| compound | symmetry | system | functional | remark | top zone-centre optical mode [cm-1] | lab value |
|---|---|---|---|---|---|---|
| alpha-tantalum hemicarbide | P3̄m1, trigonal | -1% (0001) biaxial strain | DFT-PBEsol | without LO-TO splitting | 680 | - |
| wurtzite GaN | P63mc | - | GFN1-xTB (tight binding) | without LO-TO splitting | 461 | highest zone-centre phonon 692 cm⁻¹ (300 K, inelastic x-ray scattering) |
| Au₂Mn | I4/mmm, tetragonal | with the lattice vectors of BeAu₂ | CHGNet 0.3.0 (machine-learned potential) | doubtful: it relaxed to a cell whose proportions differ from the given one's by over 8%; without LO-TO splitting | 247 | - |
| BiO₆SbSr | P312, trigonal | - | DFT-r2SCAN | without LO-TO splitting | 643 | - |
| CuAu-ordered Ga₀.₅Al₀.₅N | P4̄m2, tetragonal | -3% axial strain in the [001] direction | DFT-PBEsol | without LO-TO splitting | 689 | - |
| BaSi2 | P6/mmm | - | SevenNet-0 (machine-learned potential) | without LO-TO splitting | 252 | BaSi2 (orthorhombic, Pnma): highest zone-centre phonon 486 cm⁻¹ (film, Raman microscopy) |
| NbW | Cmmm, orthorhombic | - | PET-MAD-S 1.6 (machine-learned potential) | without LO-TO splitting | 197 | - |
| GeSSe | P3m1, trigonal | -2.4% (0001) biaxial strain | PBE+D3 | without LO-TO splitting | 359 | - |
| ordered Cd₀.₅Zn₀.₅ | Fd3̄m, cubic | - | DFT-r2SCAN | without LO-TO splitting | 119 | - |
| calcium hydride | Fm3̄m, cubic | P = 1.5 GPa | vdW-DF-C09 | without LO-TO splitting | 1001 | - |
| ordered Hf₀.₈Ti₀.₂O₂ | C2/m, monoclinic | - | MACE-MPA-0 (machine-learned potential) | without LO-TO splitting | 654 | - |
| Bi₃N₈V₃ | Pm, monoclinic | - | SevenNet-0 (machine-learned potential) | doubtful: it relaxed to a cell whose proportions differ from the given one's by over 8%; without LO-TO splitting | 779 | - |